AM05 predicts that B1 NSc (+3% biaxial strain in the (110) plane, other dimensions held) has a density of states within about 0.2 eV of the Fermi level of 0.022 states/eV per atom. r²SCAN gives ordered SnSe0.8Te0.2 (R-3m) (on the lattice of Pb5Se4Te) (remark: without LO-TO splitting) a top optical phonon of 137 cm⁻¹. r²SCAN predicts that Al3FeYZr (R3m) has a net moment of 0.24 μB per atom. r²SCAN predicts that Fe2HgY3 (P4/mmm) (remark: not the ground state; doubtful: it relaxed to a cell whose proportions differ from the given one's by over 8%) has a density of states within about 0.2 eV of the Fermi level of 0.864 states/eV per atom, a spin polarisation near the Fermi level of -13.58 %, a shear modulus (Hill average) of 30.67 GPa, a Young's modulus (Hill average) of 79.49 GPa, an elastic constant C11 of 93.84 GPa and an elastic constant C12 of 55.77 GPa. GGA-PBEsol predicts that AsCdGeP (I212121) has a volume of 23.5 Å³ per atom. HSE06 gives Al2GaZr (I4/mmm) (at 10 GPa) (remark: without LO-TO splitting) a top optical phonon of 339 cm⁻¹. r²SCAN gives P2Pt (C2/c) a shear modulus (Hill average) of 83.26 GPa, a Young's modulus (Hill average) of 209.4 GPa, a Poisson's ratio (Hill average) of 0.258, a longitudinal speed of sound in a polycrystal of 5.499 km/s and a transverse speed of sound in a polycrystal of 3.142 km/s. LDA predicts that RbInS2 (I-4m2) has a volume of 25.8 Å³ per atom. As measured, RbInS2 (C2/c) has a volume of 29.33 Å³/atom (diffraction). r²SCAN predicts that FeIrPtTi (Pmmm) (remark: doubtful) has an energy of formation of -0.70 eV per atom. PBEsol+DMFT predicts that Ni5Pd (R32) has a largest lasting moment of a d shell in the paramagnet of 0.423 μB, a largest instantaneous moment of a d shell of 1.046 μB and a mass enhancement of the quasiparticles of 2.612. PET-OMat-S (machine-learned potential) gives CdIn2N4Si (I-42m) a volume of 14.0 Å³ per atom. r²SCAN predicts that Mo4NbW (Cmm2) has a volume of 16.0 Å³ per atom. HSE12 gives Mo2O8Zr (C2/m) a calculated band gap of 4.81 eV. HSE06 predicts that Ba2O6SmZr (C2/m) (remark: doubtful) has a hole mass (harmonic mean over directions) of 5.871 m_e. LDA gives CuIr2Ti (I4/mmm) a density of states within about 0.2 eV of the Fermi level of 0.813 states/eV per atom and a mean Fermi velocity of 3.906 10⁵ m/s. RS-DDH gives CsI5In4 (I4/m) a calculated band gap of 2.89 eV. PET-OMat-S+D3(BJ) (machine-learned potential) gives Cd4S2SeTe (Pm) a transverse speed of sound in a polycrystal of 1.589 km/s and an elastic Debye temperature of 175.3 K. LAK gives Cu2ZnSiSTe3 (Cm) (remark: doubtful: it includes the strain energy of another functional's geometry) an energy of formation of -0.33 eV per atom. r²SCAN+D3(BJ) predicts that Al2ZrN2 (C2/m) has a volume of 11.5 Å³ per atom. LDA (VWN) predicts that AlB2P3 (P3m1) (at 8 GPa) has a calculated band gap of 0.00 eV. HSE06 predicts that cubic pyrochlore Ca2O7Ta2 has a calculated smallest direct gap of 3.768 eV. AK13 gives Cd4S2Se3Zn (R3m) (-1% biaxial strain in the (0001) plane) a calculated smallest direct gap of 2.041 eV. PET-OMat-S (machine-learned potential) gives NiZn8 (I4/mmm) an elastic constant C44 of 22.69 GPa, a Poisson's ratio (Hill average) of 0.401, a longitudinal speed of sound in a polycrystal of 3.772 km/s, a transverse speed of sound in a polycrystal of 1.534 km/s and an elastic Debye temperature of 214.1 K. MACE-MPA-0 (machine-learned potential) gives B2 AlPd (Pm-3m) (+2.25% shear strain between [110] and [001]) a lowest optical phonon at the zone centre (negative if imaginary) of 195.8 cm⁻¹.